Simulation summary

When W2CSi (space group R-3m, #166) is calculated with r2SCAN, the unit-cell edge length a is 2.903 angstrom, the c-axis length is 20.71 angstrom, the density is 13.44 g/cm3 and the average distance from each atom to its closest neighbor is 2.280 angstrom.

We ran r2SCAN on Ti8Mo4CN3 (space group P-3m1, #164) and found that its unit-cell edge length a is 2.920 angstrom, its c-axis length is 28.50 angstrom, its density is 6.475 g/cm3, its average distance from each atom to its closest neighbor is 2.279 angstrom, its d_min(Mo–first shell) is 2.882 angstrom and its largest Mo–ligand distance in the first coordination shell is 2.920 angstrom.

When Ruddlesden-Popper Ba2ZrO4 (-3% uniaxial strain parallel to [110]) is calculated with PBE, the unit-cell edge length a is 4.182 angstrom, the c-axis length is 13.68 angstrom, the density is 5.972 g/cm3, the average distance from each atom to its closest neighbor is 2.273 angstrom, the d_min(Zr–first shell) is 2.091 angstrom and the largest Zr–ligand distance in the first coordination shell is 2.141 angstrom. Experimentally, unstrained Ba2ZrO4 (I4/mmm) has a = 4.205, c = 13.587 Å (diffraction).

When NaBrF (space group I4/mmm, #139) (under an applied pressure of 4.5 GPa) is calculated with LDA, the unit-cell edge length a is 3.285 angstrom, the c-axis length is 17.94 angstrom, the density is 4.183 g/cm3, the average distance from each atom to its closest neighbor is 2.223 angstrom, the d_min(Br–first shell) is 2.324 angstrom and the largest Br–ligand distance in the first coordination shell is 2.361 angstrom.

We ran PBEsol on Mn3Ga (space group Pm, #6) (ε_biax = +0.75% in the (001) plane) and found that its unit-cell edge length a is 4.988 angstrom, its length of lattice vector b is 4.123 angstrom, its c-axis length is 5.240 angstrom, its density is 8.216 g/cm3, its average distance from each atom to its closest neighbor is 2.447 angstrom and its d_min(Mn–first shell) is 2.401 angstrom. Measurements on unstrained Mn3Ga (tetragonal, I4/mmm) find a density of 7184 kg/m³ (300 K, from X-ray cell).

When chromium trioxide (space group Ama2, #40) (ε_biax = -2.4% in the (001) plane) is calculated with PBE+D3(BJ), the unit-cell edge length a is 5.611 angstrom, the length of lattice vector b is 8.276 angstrom, the c-axis length is 4.872 angstrom, the density is 2.936 g/cm3, the average distance from each atom to its closest neighbor is 1.624 angstrom and the d_min(O–first shell) is 1.581 angstrom. Experimentally, CrO3 (Ama2) has a = 5.743, b = 8.557, c = 4.789 Å (diffraction, on the paper's own axes). Experimentally, unstrained CrO3 (Ama2) has a density of 2.74 g/cm³.

When HfZrO4 (space group Pc) is calculated with PBEsol, the unit-cell edge length a is 5.056 angstrom, the length of lattice vector b is 5.034 angstrom, the c-axis length is 5.240 angstrom, the density is 8.310 g/cm3, the average distance from each atom to its closest neighbor is 2.063 angstrom and the β angle of the conventional unit cell is 90.16 degrees.

When IrO2 (space group Pa-3) (-1% biaxial strain in the (111) plane) is calculated with PBEsol, the unit-cell edge length a is 4.843 angstrom, the density is 13.12 g/cm3, the average distance from each atom to its closest neighbor is 1.976 angstrom, the d_min(Ir–first shell) is 1.970 angstrom, the largest Ir–ligand distance in the first coordination shell is 1.993 angstrom and the out-of-plane strain ε⊥ for the (111) orientation is 0.766 %. As measured, unstrained IrO2 (tetragonal, P42/mnm) has a density of 11.72 g/cm³.

When Pb2ZrNbO6 (space group P4/mmm, #123) is calculated with r2SCAN, the unit-cell edge length a is 5.813 angstrom, the c-axis length is 4.114 angstrom, the density is 8.295 g/cm3, the average distance from each atom to its closest neighbor is 2.202 angstrom, the d_min(O–first shell) is 2.008 angstrom and the largest O–ligand distance in the first coordination shell is 2.103 angstrom.

When sodium iron double molybdate (space group C2/c, #15) is calculated with PBE+U, the unit-cell edge length a is 9.971 angstrom, the length of lattice vector b is 5.377 angstrom, the c-axis length is 14.00 angstrom and the β angle of the conventional unit cell is 90.40 degrees. In experiments on NaFeMo2O8 (C2/c), a = 9.87, b = 5.31, c = 13.57 Å (on the paper's own axes).

We ran PBE+D3(BJ) on InGaSSe (space group P-6m2, #187) (under an applied pressure of 2 GPa) and found that its unit-cell edge length a is 3.758 angstrom, its c-axis length is 15.67 angstrom, its density is 5.122 g/cm3, its average distance from each atom to its closest neighbor is 2.492 angstrom, its d_min(Ga–first shell) is 2.392 angstrom and its largest Ga–ligand distance in the first coordination shell is 2.439 angstrom.

When TmNiIn3Al (space group I4mm) is calculated with PBE, the unit-cell edge length a is 4.458 angstrom and the c-axis length is 25.57 angstrom.

When TaNbMo2Co8 (space group P3m1, #156) (+2% uniaxial strain parallel to [1-100]) is calculated with PBEsol, the unit-cell edge length a is 4.719 angstrom, the c-axis length is 7.570 angstrom, the density is 10.79 g/cm3, the average distance from each atom to its closest neighbor is 2.428 angstrom, the d_min(Mo–first shell) is 2.661 angstrom and the largest Mo–ligand distance in the first coordination shell is 2.872 angstrom.

We ran r2SCAN on Cu3V2Sb4 (space group P63/mmc, #194) (-2.25% uniaxial strain parallel to [1-100]) and found that its unit-cell edge length a is 8.393 angstrom, its c-axis length is 5.284 angstrom, its density is 7.914 g/cm3, its average distance from each atom to its closest neighbor is 2.615 angstrom, its d_min(Cu–first shell) is 2.642 angstrom and its largest Cu–ligand distance in the first coordination shell is 2.869 angstrom.

We ran PBEsol on GdFe4Al8 (space group I4/mmm, #139) and found that its unit-cell edge length a is 8.637 angstrom, its c-axis length is 4.965 angstrom, its density is 5.348 g/cm3, its average distance from each atom to its closest neighbor is 2.563 angstrom, its d_min(Al–first shell) is 2.503 angstrom and its largest Al–ligand distance in the first coordination shell is 3.158 angstrom. In the lab, GdFe4Al8 (I4/mmm) shows a = 8.75, c = 5.01 Å (ThMn12 type, X-ray diffraction).

When Pt2AgCu5 (space group Cmmm) (+0.75% biaxial strain in the (010) plane) is calculated with PBEsol, the unit-cell edge length a is 7.285 angstrom, the length of lattice vector b is 7.506 angstrom, the c-axis length is 3.817 angstrom, the density is 12.98 g/cm3, the average distance from each atom to its closest neighbor is 2.585 angstrom and the d_min(Ag–first shell) is 2.615 angstrom.

We ran r2SCAN on Si5C (space group I-4m2, #119) (-2% uniaxial strain parallel to [001]) and found that its unit-cell edge length a is 3.601 angstrom, its c-axis length is 15.12 angstrom, its density is 2.583 g/cm3, its average distance from each atom to its closest neighbor is 2.162 angstrom, its d_min(C–first shell) is 2.047 angstrom and its largest C–ligand distance in the first coordination shell is 2.047 angstrom.

We ran PBE on Fe2Mo (space group P63/mmc, #194) (remark: doubtful) and found that its unit-cell edge length a is 4.667 angstrom, its c-axis length is 7.793 angstrom, its density is 9.384 g/cm3, its average distance from each atom to its closest neighbor is 2.445 angstrom, its d_min(Mo–first shell) is 2.725 angstrom and its largest Mo–ligand distance in the first coordination shell is 2.904 angstrom. When it is measured, a = 4.745, c = 7.734 Å (powder).

When ScInAlN3 (space group P3m1, #156) (ε_biax = -1% in the (0001) plane) is calculated with PBEsol, the unit-cell edge length a is 3.091 angstrom, the c-axis length is 7.646 angstrom, the density is 6.006 g/cm3, the average distance from each atom to its closest neighbor is 2.159 angstrom, the d_min(Sc–first shell) is 2.193 angstrom and the largest Sc–ligand distance in the first coordination shell is 2.209 angstrom.

We ran PBE on AuCuSn8 (space group C222, #21) (ε_biax = -2.4% in the (100) plane) and found that its unit-cell edge length a is 6.777 angstrom, its length of lattice vector b is 11.44 angstrom, its c-axis length is 6.375 angstrom, its density is 8.129 g/cm3, its average distance from each atom to its closest neighbor is 2.802 angstrom and its d_min(Cu–first shell) is 2.762 angstrom.

We ran PBE on Nb3Co8Al (space group R3m, #160) and found that its unit-cell edge length a is 4.731 angstrom, its c-axis length is 23.18 angstrom, its density is 8.619 g/cm3 and its average distance from each atom to its closest neighbor is 2.474 angstrom.

When Y3Ni6Si2 (space group Im-3m, #229) (+1.2% uniaxial strain parallel to [111]) is calculated with PBE, the unit-cell edge length a is 8.810 angstrom, the density is 6.558 g/cm3, the average distance from each atom to its closest neighbor is 2.521 angstrom, the d_min(Si–first shell) is 2.403 angstrom and the largest Si–ligand distance in the first coordination shell is 2.426 angstrom.

When SnSi4C3Ge2 (space group R3m, #160) (under an applied pressure of 4.5 GPa) is calculated with PBEsol, the unit-cell edge length a is 3.407 angstrom, the c-axis length is 43.74 angstrom, the density is 4.670 g/cm3, the average distance from each atom to its closest neighbor is 1.991 angstrom, the d_min(Sn–first shell) is 2.120 angstrom and the largest Sn–ligand distance in the first coordination shell is 2.120 angstrom.

When MgZnO2 (space group Cm, #8) (+1.5% uniaxial strain parallel to [100]) is calculated with PBE, the unit-cell edge length a is 12.05 angstrom, the length of lattice vector b is 3.289 angstrom, the c-axis length is 5.676 angstrom, the density is 4.095 g/cm3, the average distance from each atom to its closest neighbor is 1.991 angstrom and the d_min(O–first shell) is 1.984 angstrom.